Simulation summary

compound	symmetry	case	theory	cell volume per atom [Å³/atom]	measured
Cs2MnF6	P-3m1	under biaxial strain of -2% in the (0001) plane	GGA-PBEsol	17.3	-
Cr2TiTe2Se2	Cm	-1% uniaxial strain along [100]	PET-OMat-S (machine-learned potential)	22.3	-
SbMnSe5	P2_1/m	-	rVV10	25.7	-
violarite (FeNi2S4)	Fd-3m	-	GGA-PBEsol	14.2	volume = 15.14 Å³/atom (diffraction)